crystal, symmetry, system, experiment, theory, remark, result
orthorhombic NbWPtCu, Pmm2, -, -, MS-B86bl, -, density of electronic states g(E) within roughly 0.2 eV on either side of the Fermi level 0.688 states/eV per atom; average Fermi velocity 3.883 10⁵ m/s
orthorhombic SrMn3O4, Cmmm, -, -, PBEsol+U, -, density of electronic states g(E) within roughly 0.2 eV on either side of the Fermi level 0.260 states/eV per atom; degree of spin polarisation around EF 11.40 %; maximum site-projected spin moment 4.324 μ_B
orthorhombic Au2Ag6P, Immm, -, -, WC, -, density of electronic states g(E) within roughly 0.2 eV on either side of the Fermi level 0.308 states/eV per atom
tetragonal Ti5Ni3, P4/mmm, -, -, HLE17, -, density of electronic states g(E) within roughly 0.2 eV on either side of the Fermi level 1.271 states/eV per atom
rhombohedral AlLiF6, R-3, same cell size and shape as AlAgF6, -, GGA-PBEsol, "doubtful: a missing or small moment may come from starting with too little spin, or none", density of electronic states g(E) within roughly 0.2 eV on either side of the Fermi level 1.195 states/eV per atom
WNi4, I4/m, "+3% biaxial strain in the (110) plane, other dimensions held", -, AM05, -, density of electronic states g(E) within roughly 0.2 eV on either side of the Fermi level 1.032 states/eV per atom
rhombohedral Ti, R-3m, "+1.6% strain along [1-100], no Poisson relaxation", -, TM, -, density of electronic states g(E) within roughly 0.2 eV on either side of the Fermi level 1.219 states/eV per atom; average Fermi velocity 2.739 10⁵ m/s
trigonal Ti2VSSe5, P3m1, -, -, r2SCAN+D3(BJ), -, density of electronic states g(E) within roughly 0.2 eV on either side of the Fermi level 0.355 states/eV per atom; degree of spin polarisation around EF 48.15 %; maximum site-projected spin moment 1.356 μ_B
tetragonal VTaGe, I4/mmm, -, -, MS2, -, density of electronic states g(E) within roughly 0.2 eV on either side of the Fermi level 0.763 states/eV per atom
monoclinic YIrIn, C2/m, -, -, LDA, -, density of electronic states g(E) within roughly 0.2 eV on either side of the Fermi level 0.508 states/eV per atom
rhombohedral FeCo2Ni2, R3m, "biaxial ε∥ = +1.5%, (0001) plane", -, r²SCAN, -, density of electronic states g(E) within roughly 0.2 eV on either side of the Fermi level 1.031 states/eV per atom; degree of spin polarisation around EF -74.66 %; maximum site-projected spin moment 2.806 μ_B
β-W-type Nb3In, -, -, -, HSE, -, density of electronic states g(E) within roughly 0.2 eV on either side of the Fermi level 1.036 states/eV per atom
trigonal CoPtRu2Si5, P3m1, same cell size and shape as CoPtNi2Si5, -, HSE, -, density of electronic states g(E) within roughly 0.2 eV on either side of the Fermi level 0.397 states/eV per atom
hexagonal NiAuPd3In, P-6m2, -, -, optPBE-vdW, -, density of electronic states g(E) within roughly 0.2 eV on either side of the Fermi level 0.488 states/eV per atom
tetragonal LaCoGeN, P4/nmm, -, -, GGA-PBEsol, -, density of electronic states g(E) within roughly 0.2 eV on either side of the Fermi level 0.514 states/eV per atom
tetragonal CaScAl6, P4/mmm, "biaxial ε∥ = +3%, (001) plane", -, HSE, -, density of electronic states g(E) within roughly 0.2 eV on either side of the Fermi level 0.295 states/eV per atom
2H-TaSe2, -, "-3% strain along [11-20], no Poisson relaxation", -, OFR2, -, density of electronic states g(E) within roughly 0.2 eV on either side of the Fermi level 0.800 states/eV per atom
rhombohedral Ti2W2C3, R3m, -, -, mBEEF, -, density of electronic states g(E) within roughly 0.2 eV on either side of the Fermi level 0.446 states/eV per atom
ζ′-Au5Sn, -, "biaxial ε∥ = -1.5%, (11-20) plane", -, GGA-PBEsol, -, density of electronic states g(E) within roughly 0.2 eV on either side of the Fermi level 0.280 states/eV per atom; mean in-plane stress (negative in compression) -2.033 GPa
PbP, R-3m, -, -, HSE06+D3(BJ), -, density of electronic states g(E) within roughly 0.2 eV on either side of the Fermi level 0.179 states/eV per atom; average Fermi velocity 7.767 10⁵ m/s
hexagonal Pd2Si, P63/mmc, 15 GPa, -, LDA, -, density of electronic states g(E) within roughly 0.2 eV on either side of the Fermi level 0.415 states/eV per atom
tetragonal Ba2Zn7Ge, P-4m2, same cell size and shape as Ba2Zn7Cd, -, GGA-PBEsol, -, density of electronic states g(E) within roughly 0.2 eV on either side of the Fermi level 0.685 states/eV per atom
Y2TiPd6, P6/mmm, -, -, LDA, doubtful, density of electronic states g(E) within roughly 0.2 eV on either side of the Fermi level 0.904 states/eV per atom; maximum site-projected spin moment 0.000 μ_B
rhombohedral Cr2Se3, R-3, -, "ordered moment 2.6 μB (for Cr, 6.5 K, quoted from the magnetic structure study of Adachi et al.)", r²SCAN, -, density of electronic states g(E) within roughly 0.2 eV on either side of the Fermi level 0.078 states/eV per atom; degree of spin polarisation around EF 91.09 %; maximum site-projected spin moment 3.161 μ_B